First-principles data

compound & space group & system & experiment & theory & formation energy [eV atom⁻¹] \\
\hline
CrMnS$_2$ & C2/m, monoclinic & - & - & r2SCAN+rVV10 & -0.97 \\
La2ReO5 & I4/m & - & - & DFT-r2SCAN & -3.07 \\
Al$_5$MoBC$_3$ & P3m1, trigonal & nonmagnetic calculation & - & DFT-r2SCAN & -0.05 \\
SrGeOSe2 & P212121 & - & - & HSE06+D3 & -1.62 \\
Mn$_3$B$_{10}$ & C2/m, monoclinic & - & - & DFT-r2SCAN & -0.23 \\
Tc$_2$TiO$_6$ & P$\bar{3}$1m, trigonal & - & - & DFT-r2SCAN & -2.18 \\
Fe$_3$Ti$_2$Si & P6$_3$/mmc, hexagonal & nonmagnetic calculation & Fe3Ti2Si (alloy, P63/mmc): formation enthalpy -335.4 kJ/mol (isoperibolic calorimetry) & DFT-r2SCAN & -0.21 \\
K3Fe2S4 & P21/m & - & - & DFT-r2SCAN & -1.08 \\
FeCa$_2$O$_3$Br & P4/nmm, tetragonal & - & - & r2SCAN+U+rVV10 & -2.55 \\
Al$_5$Ir$_3$ & P6$_3$/mcm, hexagonal & - & - & DFT-r2SCAN & -0.72 \\
Au$_2$SrO$_2$ & I4$_1$/amd, tetragonal & - & - & DFT-r2SCAN & -1.23 \\
WMnKBr$_6$ & Cm, monoclinic & - & - & r2SCAN+U+rVV10 & -1.11 \\
LiK$_2$BO$_3$ & C2, monoclinic & - & - & DFT-r2SCAN & -2.23 \\
silver tantalate & Pnma, orthorhombic & - & - & DFT-r2SCAN & -2.23 \\
Re$_2$TaB$_6$ & Cmcm, orthorhombic & - & - & DFT-r2SCAN & -0.44 \\
VFeO$_3$ & Pnma, orthorhombic & - & - & DFT-r2SCAN & -2.15 \\
Ni$_4$LuC & P6/mmm, hexagonal & - & - & DFT-r2SCAN & -0.26 \\
Co$_4$Mn$_4$BP$_3$ & Pmn2$_1$, orthorhombic & - & - & DFT-r2SCAN & -0.54 \\
barium bismuth tantalate & I4/mmm, tetragonal & - & - & DFT-r2SCAN & -2.56 \\
Bi$_2$RbBrF$_6$ & Cmmm, orthorhombic & - & - & r2SCAN+rVV10 & -2.54 \\
Ti$_3$O & I4/mmm, tetragonal & - & - & DFT-r2SCAN & -1.42 \\
LaYAl2O6 & C2/c & no spin & - & DFT-PBE & -3.27 \\
AlInO$_3$ & Pnma, orthorhombic & - & - & DFT-PBE & -2.20 \\
Mn$_3$Sm$_2$O$_8$ & C2/m, monoclinic & - & - & r2SCAN+U & -2.68 \\
Tl$_3$Mg$_5$Sm & Amm2, orthorhombic & - & - & DFT-r2SCAN & -0.19 \\
V$_2$O$_3$F & Cmcm, orthorhombic & - & - & r2SCAN+U+rVV10 & -2.67 \\
CrKCs$_2$F$_5$ & I4/mmm, tetragonal & - & - & r2SCAN+U+rVV10 & -2.92 \\
GaPtLa & P2$_1$3, cubic & - & - & DFT-r2SCAN & -1.07 \\
AlCoSr$_2$O$_5$ & Cc, monoclinic & - & - & DFT-r2SCAN & -2.68 \\
InHgK & Pnma, orthorhombic & - & - & DFT-r2SCAN & -0.27 \\
clinopyroxene Ge$_2$NaO$_6$Sc & - & - & - & DFT-PBE & -2.20 \\
ScK$_5$S$_4$ & I$\bar{4}$, tetragonal & - & - & r2SCAN+rVV10 & -1.51 \\